Simulation summary

Q: What does r²SCAN+U give for CoPtO3 (R-3)?
A: The formation energy per atom is -0.95 eV atom⁻¹.

Task: estimate the HSE06 result for Rb2Tl8S5 (C2/m).
Answer: calculated smallest direct gap 1.52 eV

Q: What does an optimally tuned hybrid (PBE-based) give for LiBePO4 (R3)?
A: The calculated lowest direct band gap minus fundamental band gap from the optimally tuned hybrid is 0.11 eV, the tuned fraction of short-range exact exchange is 37.2 % and the spread of the Wannier function used for tuning is 1.47 Å².

When Rb2GeS3 (C2/m) is measured, the volume is 30.40 Å³/atom (296 K, diffraction).
Task: estimate the r²SCAN+rVV10 result for Rb2GeS3 (C2/m).
Answer: volume 30.0 Å³/atom

Task: estimate the r²SCAN+U result for SrV4O9 (P4/n).
Answer: calculated density 3.89 g/cm^3 and formation energy with respect to competing phases 17 meV per atom

Task: estimate the r²SCAN+rVV10 result for Li3BaCuSe3 (Pmma).
Answer: calculated bandgap 1.14 eV

Task: estimate the PBE result for K3CrO4 (I-42m).
Answer: total magnetic moment per atom 0.12 μ_B/atom

Q: What does r²SCAN+rVV10 give for Ta2ReSeS5 (Cm)?
A: The total magnetic moment per atom is 0.00 μ_B/atom.

Task: estimate the r²SCAN+rVV10 result for LiHoO2 (P2_1/c).
Answer: volume 12.6 Å³/atom

Task: estimate the HSE06 result for Ba2AuO2I (R-3m).
Answer: calculated bandgap 3.46 eV

Task: estimate the DD-r²SCANH with spin-orbit coupling result for YPaO4 (C2/m).
Answer: difference between the lowest direct and fundamental band gaps (E_dir − Eg) in DD-r2SCANH 0.06 eV

Q: What does HSE06 give for Ge2TeI2 (R-3m)?
A: The calculated smallest direct gap is 1.64 eV.